Calculated properties

orthorhombic Mn2Co3Ge (Cmmm) by r²SCAN => computed electronic band gap 0.0 eV
monoclinic LaBrCl2 (P2_1/m) by r2SCAN+rVV10 => number of 5d electrons per lanthanum atom in filled states 1.6, number of 4f electrons per lanthanum atom in filled states 0.2, mean energy of the filled lanthanum 4f states measured from the valence band edge -1.39 eV, number of 4p electrons per bromine atom in filled states 5.4, mean energy of the filled bromine 4p states measured from the valence band edge -1.13 eV, number of 3p electrons per chlorine atom in filled states 5.4
Nb8C3N2 (C2/m) by r²SCAN => ⟨ε2^inter⟩ (800–2500 nm) 40
orthorhombic EuHfS3 (Pnma) by r2SCAN+U => average spin moment per Eu atom including induced moments 6.98 μ_B
alpha-Zn2V2O7 by r²SCAN => compression modulus 62 GPa; vs measured: bulk modulus 58 GPa (powder, synchrotron XRD under pressure)
orthorhombic Sc2CoSi2 (Pbam) by r²SCAN => ⟨q_Bader⟩(Sc) 1.47 e, ⟨q_Bader⟩(Co) -0.88 e, ⟨q_Bader⟩(Si) -1.03 e
orthorhombic CaNi2O3(O2) (Pmmn) by r2SCAN+U => compression modulus 100 GPa
HgCdF2 (R-3m) by r2SCAN+rVV10 => computed electronic band gap Eg with SOC included 0.00 eV
hexagonal Pd2Pt6Cu (P-6m2) by r²SCAN => E_form 0.0 eV per atom
tetragonal ordered Ba0.5Ca0.5Ag (P4/mmm) by r²SCAN => number of 5p electrons per barium atom in filled states 6.0, centroid of the occupied Ba 5p PDOS (EF = 0) -14.44 eV, number of 4d electrons per silver atom in filled states 9.9, centroid of the occupied Ag 4d PDOS (EF = 0) -5.00 eV
monoclinic Rb2SrUS4 (P2/m) by HSE => computed direct band gap 2.70 eV
Na2CeHfTe4 (P2/m) by r2SCAN+rVV10 => E_form -1.2 eV per atom
In2Te3 (P61) by r2SCAN with spin–orbit coupling => spin-orbit-induced spin splitting in the valence band 0.00 meV, valence-band spin-splitting strength αv 0.11 eV Å, magnitude of the conduction-band spin splitting 0.00 meV
triclinic Zn2FeWO6 (P1) by r2SCAN+U => shortest W–O bond length 1.85 Å, shortest Zn–O bond length 1.90 Å, shortest Fe–O bond length 2.02 Å
monoclinic BiInTeS2 (P2_1/m) by r2SCAN+rVV10 => ⟨q_Bader⟩(Bi) 1.21 e, ⟨q_Bader⟩(In) 1.23 e, ⟨q_Bader⟩(Te) -0.58 e, ⟨q_Bader⟩(S) -0.92 e
orthorhombic Pd3Be (Cmcm) by r²SCAN => Vzz at the Be nucleus -0.06 ×10²¹ V/m², asymmetry parameter η of the Be EFG tensor 0.34, size of the Be NMR quadrupolar coupling CQ 0.075 MHz, highest Be NQR frequency 0.038 MHz
orthorhombic KYHgS3 (Cmcm) by r2SCAN+rVV10 => hole effective mass along the b axis 0.63 m0, m*h,a 1.8 m0, hole effective mass along the c axis 2.4 m0
tetragonal CuMg14ZnO16 (P4/mmm) by r²SCAN => compression modulus 169 GPa
orthorhombic BaSrSnGe (Amm2) by r²SCAN => compression modulus 34 GPa
trigonal Y2NBrCl (P3m1) by r2SCAN+rVV10 => shortest Y–N bond length 2.45 Å, shortest Y–Cl bond length 2.73 Å, shortest Y–Br bond length 2.85 Å
tetragonal RuZnSn (I4/mmm) by r²SCAN => magnetic moment 0.0 μB per atom
orthorhombic Bi2NiUO8 (Cmmm) by r2SCAN+U => E_form -1.8 eV per atom
hexagonal Ni6CuSn (P-6m2) by r²SCAN => modulus of rigidity 68.4 GPa, Young's modulus 183 GPa, transverse contraction ratio 0.34, calculated density 9.46 g/cm3, bulk modulus −V(∂P/∂V) 187 GPa, elastic anisotropy index Aᵁ 0.22
rhombohedral YAg2Zn9 (R-3m) by r²SCAN => worst-axis ρ0λ 27.8 ×10⁻¹⁶ Ω m²
monoclinic Li4CoPtO6 (C2) by HSE => computed electronic band gap 2.2 eV
trigonal PbAlRuO6 (P-31c) by r²SCAN => hole effective mass in the ab plane 6.7 m0, hole effective mass along the c axis 2.9 m0
monoclinic NaBeGaCl4 (P2_1/m) by r2SCAN shifted to the HSE06 gap => real part of the refractive index at 589 nm with the electric field 5° off the a axis 1.81, refractive index nb at 589 nm 1.83, RI at 589 nm (close to the ab-plane normal) 1.85
tetragonal Ni8Sb (I4/mmm) by r²SCAN => total DOS at the Fermi energy calculated with SOC 1.09 per eV per atom
monoclinic SrRhPdBi2 (P2_1/m) by r2SCAN+rVV10 => average volume of strontium atoms by Bader partitioning 20.2 Å3, average volume of rhodium atoms by Bader partitioning 22.6 Å3, average volume of palladium atoms by Bader partitioning 24.4 Å3, average volume of bismuth atoms by Bader partitioning 27.9 Å3
Y6Co2Cu (Immm) by r²SCAN => average volume of yttrium atoms by Bader partitioning 21.6 Å3, average volume of cobalt atoms by Bader partitioning 27.3 Å3, average volume of copper atoms by Bader partitioning 34.6 Å3
orthorhombic La5SiBi2 (Pnma) by r2SCAN+rVV10 => Vzz at the Si nucleus 1.57 ×10²¹ V/m², asymmetry parameter η of the Si EFG tensor 0.22, Vzz at the Bi nucleus -10.2 ×10²¹ V/m², asymmetry parameter η of the Bi EFG tensor 0.54, size of the Bi NMR quadrupolar coupling CQ 104 MHz, highest Bi NQR frequency 17.0 MHz
orthorhombic ScPd (Cmcm) by r²SCAN => unscreened Drude ħω_p 4.81 eV, smallest principal Drude plasma energy ħω_p 3.43 eV, lowest volume plasmon energy Ep 11.30 eV, localized surface plasmon resonance quality factor −ε1/ε2 at 633 nm 0.25, αs (opaque sample) 43 %, daylight transmission at 10 nm thickness 34 %